DFT results

Within MACE-MPA-0 (machine-learned potential), Y3Cu2 (P63/m, hexagonal) is found to have an average volume per atom of 24.2 Å3/atom.
the NiFe (001) surface (C2/m, monoclinic) (thickness t = 17.0 Å) was studied in vdW-DF-C09 (remark: doubtful: it includes the strain energy of another functional's geometry), where its specific surface energy equals 3.31 J m-2.
Ag (Fm-3m) was studied in RPBE, where its density of states within about 0.4 eV of the Fermi energy equals 0.311 states/eV per atom.
Within DFT (PBE), the B31 NiSi (001) surface (thickness t = 8.4 Å) is found to have a specific surface energy of 1.88 J m-2.
An As-for-Se substitution in a sheet of PtSe2 (substituted fraction x = 1/24) was studied in DFT (PBE), where its computed largest eigenvalue gap in the neighborhood of the Fermi level equals 1.003 eV and its computed HOMO-LUMO energy gap ΔEHL equals 0.000 eV.
the tetragonal AgGaS2 (110) surface (thickness t = 18.0 Å) was studied in r2SCAN+D4, where its ionization potential (IP) equals 6.17 eV.
Within HSEsol, the ordered Ge0.8Si0.2 (100) surface (C2/m, monoclinic) (slab thickness 17.1 Å, H-passivated) (remark: doubtful: the cell's symmetry or starting geometry may have kept it from a lower structure) is found to have a computed energy band gap of 1.31 eV. Measurements on bulk Ge0.8Si0.2 (alloy, Fd-3m) find a band gap of 0.86 eV (single crystal).
Within r2SCAN+D3(BJ), AlBP2 (P-4m2, tetragonal) is found to have an average volume per atom of 15.6 Å3/atom.
The (010) surface of As2Sb2S3Te3 (C2/m) (4.0 Å film) was studied in DFT (PBE), where its electron affinity χ equals 3.82 eV.
AlB2-type VB2 was studied in DFT (PBE), where its ρ0 × λ (∥ c) equals 6.296 10⁻¹⁶ Ω m².
Within DFT (r2SCAN), B19 MoPt is found to have a density of states within about 0.4 eV of the Fermi energy of 0.620 states/eV per atom.
Within DFT (PBE), the (100) surface of SnSiO4 (Pmn21) (6.0 Å film) (remark: doubtful: the cells may differ in a second way, such as a distortion that only some of them made, so their differences needn't come from the stated change) is found to have a specific surface energy of 0.52 J m-2.
YNi5 (P6/mmm) was studied in DFT (PBEsol), where its formation energy from the elements equals -0.31 eV atom⁻¹. When YNi5 (P6/mmm) is measured, the formation enthalpy is -204.6 kJ/mol (298 K, experimental value quoted from Pasturel et al.).
Within AM05, a neutral vacant In site (site 1 of 2) in ordered InGa0.5Al0.5O3 (R3, rhombohedral) (40 atoms per supercell, pure elements as reference) (remark: doubtful: it includes the strain energy of another functional's geometry) is found to have a formation energy of 8.38 eV.
An As-for-Sn substitution (next to 2 Ge and 2 Sn) in ordered Sn0.5Ge0.25Si0.25 (Pmm2, orthorhombic) (biaxial ε∥ = +0.5% on (001) ≡ {001}_tet, 12.5% As) was studied in DFT-LDA, where its a-axis lattice constant equals 4.213 Å, its b equals 4.266 Å, its lattice constant c equals 5.940 Å, its average nearest-neighbor distance at the 4-coordinate dopant site equals 2.632 Å and its change in average atomic volume equals -1.012 %.
Within DFT (r2SCAN), a Nb-for-Ta substitution (next to 3 C) in Ta4CN (P-3m1, trigonal) (substituted fraction x = 1/16) (remark: doubtful: it includes the strain energy of another functional's geometry) is found to have an energy of substitution of 0.09 eV.